r2SCAN meta-GGA run on NbVO5 (niobium vanadium oxide) [P2_1/m], (010) surface plane, 5.5 Å film finished: calculated VBM–CBM gap = 2.55 eV
DFT (PBEsol) run on TiSi2 (titanium silicide) [P3_212], Zn(Ti), 1 in 9 (remark: doubtful: the average over energy may be far from the value at the Fermi level itself, and can even change the other way) finished: density of electronic states g(E) within roughly 0.4 eV on either side of the Fermi level = 0.395 states/eV per atom
r2SCAN meta-GGA run on V4Mo5 intermetallic [I4/mmm], (100) surface plane, 9.1 Å film finished: specific surface energy = 3.51 J m⁻²
r2SCAN meta-GGA run on Sr2Bi3 intermetallic [Pnna], (001) surface plane, 6.6 Å film finished: density of electronic states g(E) within roughly 0.2 eV on either side of the Fermi level = 0.590 states/eV per atom
vdW-DF-C09 run on Ag5Al2 intermetallic [R-3m], (10-11) surface plane, 10.0 Å film (remark: doubtful: the cells may differ in a second way, such as a distortion that only some of them made, so their differences needn't come from the stated change) finished: work function φ = 4.28 eV
BEEF-vdW run on fergusonite NbYO4 [C2/c], Ni(Nb), 1 in 4 (remark: doubtful: it includes the strain energy of another functional's geometry) finished: ΔE_sub = 10.43 eV
GAM run on Sc3Te4 (scandium telluride) [P-1], I(Te) (4-fold site), 1 in 20 (remark: doubtful: it includes the strain energy of another functional's geometry) finished: ΔE_sub = 0.09 eV
HSE06 hybrid DFT run on BaSr2FeO5 (barium strontium iron oxide) [Immm] finished: magnetization M = 0.44 μB/atom
r2SCAN meta-GGA run on CsNiBr3 (cesium nickel bromide) [P6_3/mmc], V(Ni) (q = 0), 30-atom cell, from the pure elements finished: E_form = 3.18 eV
DFT (PBEsol) run on Hf5Pd3 intermetallic [P4/mmm], (110) surface plane, 6.9 Å film finished: density of electronic states g(E) within roughly 0.2 eV on either side of the Fermi level = 1.172 states/eV per atom
WC run on SrCa2Zn5Ga4 intermetallic [C2] finished: density of electronic states g(E) within roughly 0.4 eV on either side of the Fermi level = 0.367 states/eV per atom
HISS run on NiAg2Sr2O2Se2(100) surface [I4/mmm], 7.9 Å film (remark: doubtful) finished: conduction band minimum below the vacuum level = 2.79 eV
TASK run on Ag2Cr2SbS6 [C2/m], Nb(Cr), 1 in 6 finished: M_tot per cell = 13.99 μB, highest spin moment of any atom = 3.260 μB
r2SCAN-L run on Sc3Se2S2(110) surface [C2/m], 7.0 Å film finished: density of electronic states g(E) within roughly 0.2 eV on either side of the Fermi level = 0.373 states/eV per atom
PET-OMat-S+D3(BJ) (machine-learned potential) run on InBiS [C2/m] finished: formation enthalpy = -0.35 eV atom⁻¹
r2SCAN+rVV10 run on HfNiGe (hafnium nickel germanide) [Pnma], (010) surface plane, 7.7 Å film finished: density of electronic states g(E) within roughly 0.2 eV on either side of the Fermi level = 0.741 states/eV per atom
HSE06 hybrid DFT run on Ge5Si3 [Pm], Ga(Si) (site 2 of 3), 1 in 24 (remark: doubtful: the cell isn't fully relaxed) finished: calculated largest Eg near the Fermi energy = 0.682 eV, calculated energy gap between occupied and unoccupied states = 0.000 eV
sX-LDA run on Ga3In3STe5, two-dimensional structure (remark: doubtful) finished: conduction band minimum below the vacuum level = 4.17 eV
rev-vdW-DF2 run on BaPdGeSi2 [I4mm], (100) surface, 4.4 Å film finished: specific surface energy = 0.92 J m⁻²
r2SCAN meta-GGA run on Sc2TiVO6 (scandium titanium vanadium oxide) [R3], Vac(V) (q = 0), 40-atom cell (remark: not the ground state) finished: avg. 1NN radial relaxation around the defect (+ outward, − inward) = 0.149 Å, displacement d_max of the most displaced host atom = 0.167 Å
HSE06 hybrid DFT run on Na2Cu2ZrS4 (sodium copper zirconium sulfide) [C2/m] finished: V/N = 18.6 Å3/atom
DFT-LDA run on Ga3InPAs3 [P3m1], Se(P), 1 in 4 (remark: doubtful: it includes the strain energy of another functional's geometry) finished: ΔE_sub = 0.16 eV
HSE06 hybrid DFT run on MnFe3PtNi3 [P4mm], (110) surface, 3.7 Å film (remark: doubtful) finished: spin polarization near the Fermi level = -7.47 %
HSE06 hybrid DFT run on stannite HgCu2GeS4 [I-42m], Si(Cu), 1 in 8 finished: calculated largest Eg near the Fermi energy = 0.525 eV, calculated energy gap between occupied and unoccupied states = 0.000 eV [observed: undoped HgCu2GeS4 (high-temperature orthorhombic, Pmn21): band gap = 1.6 eV]
GW (G₀W₀@r2SCAN) run on Ba2SiTe4 [P2_1/m] finished: calculated largest Eg near the Fermi energy = 2.194 eV, calculated energy gap between occupied and unoccupied states = 2.194 eV
HSE06+D3(BJ) run on HfZrPtS6 [P3m1], neutral S vacancy (site 6 of 6), 36-atom cell (remark: doubtful: the moment doesn't fit the electron count, so bands are partly filled on this k-mesh) finished: calculated largest Eg near the Fermi energy = 0.333 eV, calculated energy gap between occupied and unoccupied states = 0.000 eV, M_tot per cell = 1.5 μB, highest spin moment of any atom = 0.169 μB
HSE06 hybrid DFT run on ZrTa3Ga2 intermetallic [Fmm2] finished: density of electronic states g(E) within roughly 0.4 eV on either side of the Fermi level = 0.382 states/eV per atom
DFT (PBEsol) run on karrooite (MgTi2O5) [Cmcm], Ir substituting for Ti, 1 in 12 finished: M_tot per cell = 1 μB, highest spin moment of any atom = 0.483 μB
DFT-LDA run on ReW3SSe7 [Pm] finished: density of electronic states g(E) within roughly 0.4 eV on either side of the Fermi level = 0.268 states/eV per atom, highest spin moment of any atom = 0.000 μB
HSE06 hybrid DFT run on RuCuZn2 intermetallic [R-3m], (11-20) surface plane, 13.4 Å film finished: density of electronic states g(E) within roughly 0.2 eV on either side of the Fermi level = 0.307 states/eV per atom
r2SCAN meta-GGA run on TaV5CrGa intermetallic [Pmm2] finished: volumetric mass density = 8.413 g/cm³, mean nearest-neighbour distance = 2.404 Å, lattice parameter a = 4.767 Å, cell length b = 4.767 Å, unit-cell edge length c = 4.842 Å, mean separation ⟨d⟩ between vanadium and its 14 closest neighbors = 2.784 Å
mTASK run on TaP (tantalum phosphide) [P2_1/m] finished: calculated VBM–CBM gap = 0.00 eV [observed: TaP (I41md): band gap = 0 eV (metallic, no gap)]